DFT results

Within PBE, a sheet of SnGeRhVTe6 (+4.8% biaxial strain in its plane) is found to have a magnetic moment of 0.20 μB/atom.
Within PBE, InAl2N3 in Immm, orthorhombic is found to have a lowest optical phonon frequency at Γ (imaginary shown as negative) of -99.92 cm^-1.
Within AM05, ordered Sn0.2Si0.8C in Imm2, orthorhombic is found to have a calculated E_g of 0.85 eV.
Within SevenNet-0 (machine-learned potential), RbGaCuN2 in P-4m2 (remark: without LO-TO splitting) is found to have a top zone-centre optical mode of 400 cm^-1.
Within PBE, ordered Ba0.5Ca0.5SnO3 in P4/mmm, tetragonal is found to have an E_f of -2.13 eV atom⁻¹.
ordered Ta0.75Nb0.25C in Pmm2, orthorhombic (+0.5% strain applied along the [001] axis) was studied in PBE, where its average volume per atom equals 11.7 A^3/atom.
bismuth chromite (BiCrO3) in R32, rhombohedral (-3% strain applied along the [0001] axis) was studied in PBE, where its highest spin magnetic moment among all atomic sites equals 3.022 Bohr magnetons. In experiments on unstrained BiCrO3 (monoclinic distorted perovskite, C2/c), the ordered moment is 2.55 μB (powder, for Cr, neutron diffraction).
Al3B5N4P4 in Cm, monoclinic (-1.5% strain applied along the [100] axis) was studied in PBE+D3(BJ), where its average volume per atom equals 11.6 A^3/atom.
CdI2-type magnesium dibromide (ε_biax = +1% in the (0001) plane, all other strains zero) was studied in PBE+D3(BJ) (remark: without LO-TO splitting), where its top zone-centre optical mode equals 296 cm^-1.
B33 CuZr was studied in PBEsol, where its D(E) averaged from about 0.2 eV below to about 0.2 eV above E_F equals 0.927 states/eV per atom, its mean carrier speed at the Fermi energy equals 2.429 10⁵ m/s and its energy difference ΔE with respect to the Cm phase equals 5.09 meV atom⁻¹.
Within PBEsol, CaPbRu2O6 in I-42m, tetragonal (constrained to the SrPbRu2O6 lattice) is found to have an average nearest-neighbor distance of 2.088 Å and a mean distance between the calcium site and the 8 closest atoms of 2.582 Å.
Within rigid-ion Morse (force field), Mg4MnO5 in R-3m, rhombohedral is found to have a G_VRH of 94.92 GPa, a Hill Young's modulus E_H of 237.6 GPa, a second-order elastic constant C11 of 286.4 GPa, a second-order elastic constant C12 of 97.53 GPa, a second-order elastic constant C13 of 93.90 GPa and a second-order elastic constant C33 of 291.4 GPa.
Mg4CI4 in I4/mmm, tetragonal was studied in SevenNet-l3i5 (machine-learned potential) (remark: doubtful: it relaxed to a cell whose proportions differ from the given one's by over 8%), where its E_f equals -0.32 eV atom⁻¹.
zinc-blende CdS in F-43m (-1.5% biaxial strain in the (001) plane) was studied in GW (G0W0@LDA), where its calculated E_g^dir equals 1.969 eV. Experimentally, unstrained CdS (sphalerite, F-43m) has a band gap of 2.42 eV (298 K).
Within LDA, a sheet of ordered Sn0.5Ge0.5S0.75Te0.25 (remark: doubtful) is found to have a conduction band minimum below the vacuum level of 4.51 eV.
Within LDA, BiSbSe2Te in R3m, rhombohedral is found to have a G_VRH of 28.65 GPa, a Hill Young's modulus E_H of 71.48 GPa, a second-order elastic constant C11 of 93.25 GPa, a second-order elastic constant C12 of 27.86 GPa and a second-order elastic constant C13 of 32.04 GPa.